In4Ga3P6As (Cm) / LDA / enthalpy of formation -0.26 eV/atom
Cd2HgF6 (Immm) / PBEsol / enthalpy of formation -1.91 eV/atom
Cd2ZnCl6 (C2/m), nanosheet, 1-layer / PBE+D3(BJ) / enthalpy of formation -1.13 eV/atom
BiSeCl (Pnma) / LDA (remark: doubtful: it includes the strain energy of another functional's geometry) / enthalpy of formation -0.67 eV/atom
tetragonal LaC2 (I4/mmm) / r²SCAN+D3(BJ) (remark: doubtful: it includes the strain energy of another functional's geometry) / enthalpy of formation -0.40 eV/atom [expt.: formation enthalpy = -17 kcal/mol (298 K)]
Mg3Br5Cl, sheet / r²SCAN+D3(BJ) (remark: doubtful: it includes the strain energy of another functional's geometry) / enthalpy of formation -1.92 eV/atom
monoclinic CoGe / r2SCAN (remark: doubtful: it includes the strain energy of another functional's geometry) / enthalpy of formation -0.06 eV/atom
HfSn2 (P6222) / PET-MAD-S 1.6 (machine-learned potential) / enthalpy of formation -0.27 eV/atom
Ga4Al2As3P3 (P1) / r2SCAN / enthalpy of formation -0.54 eV/atom
CoMnCTe (Pmn21) / r2SCAN (remark: doubtful: it includes the strain energy of another functional's geometry) / enthalpy of formation 0.24 eV/atom
ordered Ba1.5Ca1.5Hg2 (Amm2) / MACE-MPA-0 (machine-learned potential) / enthalpy of formation -0.43 eV/atom
ordered In0.75Ga0.25Se0.75S0.25 (Cm) / r²SCAN+D4 (remark: doubtful: it includes the strain energy of another functional's geometry) / enthalpy of formation -0.67 eV/atom
rock-salt LaAs (Fm-3m) / r2SCAN / enthalpy of formation -1.86 eV/atom [expt.: formation enthalpy = -73 kcal/mol (NaCl structure)]
MoRu3 (P63/mmc) / PET-MAD-S 1.6 (machine-learned potential) / enthalpy of formation -0.08 eV/atom
GeSb2Se4 (R3m) / rev-vdW-DF2 / enthalpy of formation -0.24 eV/atom
WMoSi4 (C2/m) / PBE / enthalpy of formation -0.42 eV/atom
ordered HfSnS1.5Te1.5Se (Pm) / LDA (remark: doubtful: it includes the strain energy of another functional's geometry) / enthalpy of formation -0.71 eV/atom
NbSeSBr2 (C2/m), nanosheet, 1-layer / PBE+D3(BJ) / enthalpy of formation -0.89 eV/atom
WO2Br2 (Pmma), nanosheet, 1-layer / LDA (remark: doubtful: it includes the strain energy of another functional's geometry) / enthalpy of formation -1.75 eV/atom
YScInAlO6 (R3) / MACE-MPA-0 (machine-learned potential) / enthalpy of formation -2.98 eV/atom
ordered In0.75Ga0.25S (Pm) / PBEsol / enthalpy of formation -0.54 eV/atom
Ca3AgAu2PSb2 (Pm) / PBEsol / enthalpy of formation -0.79 eV/atom
orthorhombic NiSi (Pnma) / SevenNet-0 (machine-learned potential) / enthalpy of formation -0.52 eV/atom [expt.: formation enthalpy = -86.3 kJ/mol]
ordered CoSi0.75Ge0.25 (R3) / PBE / enthalpy of formation -0.48 eV/atom